Simulation summary

Cs2SnCl3Br (I4mm) | r2SCAN (remark: doubtful: two programs disagree under PBEsol) | mean high-frequency relative permittivity 3.569 | zero-frequency electronic refractive index (directional average) 1.889
trigonal BaSr2S3 (P-3m1, trigonal) | PBEsol (remark: without LO-TO splitting) | highest Γ-point phonon frequency 255 cm-1
tetragonal Ti3Mo2Zn (P4/mmm, tetragonal) | PBEsol | bulk modulus 152 GPa
tetragonal Y4Ga2N (I4/mmm, tetragonal) | PET-MAD-S 1.6 (machine-learned potential) (remark: without LO-TO splitting) | highest Γ-point phonon frequency 447 cm-1
TaNb3AsP3 (Cm) | PBEsol | ΔE_f -0.99 eV per atom
Li2HgTe2 (I4/mmm) | HSE06 | calculated minimum direct energy gap 1.219 eV | optical transition energy (median) 5.212 eV
rhombohedral ScInN2 (R-3m, rhombohedral), under 5 GPa | PBEsol | wavenumber of the lowest-lying optical phonon at the Brillouin zone centre (negative if imaginary) 144.1 cm-1 | isotropic average of the lattice thermal conductivity tensor at 300 K 15.97 W/(m K) | κ_L perpendicular to c at 300 K 16.67 W/(m K) | c-axis lattice thermal conductivity at 300 K 14.57 W/(m K) | mean phonon thermal conductivity κ_ph at 300 K, excluding phonon-isotope scattering 15.99 W/(m K)
monoclinic Rh4AlGaSi4 (C2/m, monoclinic) | HSE06 | atomic volume 14.4 Å³ per atom
trigonal Sn3Mg3Se5Te (P3m1, trigonal) | MACE-MPA-0 (machine-learned potential) | atomic volume 33.3 Å³ per atom
tetragonal Ta4FeCo (I422, tetragonal), +4.5% shear deformation between [110] and [001] | EAM (force field) | wavenumber of the lowest-lying optical phonon at the Brillouin zone centre (negative if imaginary) 71.78 cm-1
hexagonal Ti4ZnSiC2 (P-6m2, hexagonal) | HISS | density of states N(E) averaged over approximately E_F ± 0.2 eV 0.299 states/eV per atom
cubic MgTiAuZn (F-43m, cubic) | PBEsol | density of states N(E) averaged over approximately E_F ± 0.2 eV 0.537 states/eV per atom | mean Fermi velocity ⟨v_F⟩ 3.857 10⁵ m/s | shear modulus (VRH average) 46.13 GPa | aggregate Young's modulus Y (VRH) 121.8 GPa | C11 138.4 GPa | C12 100.3 GPa
rhombohedral Cd2Ga2O5 (R3m, rhombohedral) | PBEsol | shear modulus (VRH average) 23.87 GPa | aggregate Young's modulus Y (VRH) 67.90 GPa | C11 167.0 GPa | C12 137.8 GPa | C13 109.4 GPa | C33 275.6 GPa
BeCN2 (I-4m2) | r2SCAN | ΔE_f -0.57 eV per atom
MgCd2S2Te (P3m1) | SevenNet-l3i5 (machine-learned potential) | C44 14.07 GPa | isotropic Poisson ratio (VRH) 0.346 | longitudinal sound speed in the polycrystalline material 3.884 km/s | polycrystalline shear wave velocity 1.885 km/s | θ_D from elastic constants 206.8 K
monoclinic BaScCuTe3 (P21/m, monoclinic) | PET-OMat-S (machine-learned potential) | bulk modulus 35 GPa
RuIr3O8 (R-3) | r2SCAN | crystal density 11.58 g/cm^3 | average nearest-neighbor distance 1.989 Å | unit-cell edge length a 6.890 Å | unit-cell parameter c 8.428 Å | average distance from the Ru site to its 6 nearest neighbors 1.987 Å
BaSI (Immm) | TPSS | CBM effective mass 0.84 m_0
tetragonal CaInAlTe4 (P4/nbm, tetragonal) | LDA (remark: doubtful: it includes the strain energy of another functional's geometry) | ΔE_f -0.70 eV per atom
trigonal BiSF (P3m1, trigonal) | vdW-DF3-opt2 | wavenumber of the lowest-lying optical phonon at the Brillouin zone centre (negative if imaginary) 126.4 cm-1
cubic MgRh2Al (Fm-3m, cubic) | AM05 | density of states N(E) averaged over approximately E_F ± 0.2 eV 0.287 states/eV per atom | mean Fermi velocity ⟨v_F⟩ 8.135 10⁵ m/s
orthorhombic InAlPAs (Pmm2, orthorhombic), uniaxial [001] strain of +0.75% | PBEsol | calculated E_g 0.82 eV
monoclinic Be2Ge2P3Sb (C2, monoclinic) | mBEEF | hole effective mass (harmonic mean over directions) 0.234 m_0
tetragonal Mg4RhAg (P4/mmm, tetragonal), under 4.5 GPa | PET-OMAD-S (machine-learned potential) (remark: without LO-TO splitting) | highest Γ-point phonon frequency 360 cm-1
MgZn2S3 (P63mc) | DD-PBE0 | calculated minimum direct energy gap 3.955 eV
tetragonal Gd3NiAg2 (P4/mmm, tetragonal) | PBEsol | net magnetic moment μ 3.60 Bohr magnetons per atom
monoclinic K2AlGaS4 (C2, monoclinic) | r2SCAN+D3(BJ) | mean high-frequency relative permittivity 3.437 | zero-frequency electronic refractive index (directional average) 1.854
monoclinic Tl4InBr3I2 (C2/m, monoclinic) | HSE06 | calculated minimum direct energy gap 2.484 eV
trigonal HgO (P3221, trigonal) | HSE06+D3(BJ) | atomic volume 16.3 Å³ per atom; vs experiment: HgO (Imm2): volume = 16.13 Å³/atom (diffraction)
orthorhombic IrCoCu2Al4 (Cmm2, orthorhombic) | PET-OMat-S (machine-learned potential) | ΔE_f -0.52 eV per atom
orthorhombic Mg5SSe4 (Immm, orthorhombic), uniaxial [010] strain of +3.6% | r2SCAN (remark: without LO-TO splitting) | highest Γ-point phonon frequency 330 cm-1
monoclinic Cu2AlGaS2Se2 (C2, monoclinic) | GLLB-SC | calculated E_g 2.29 eV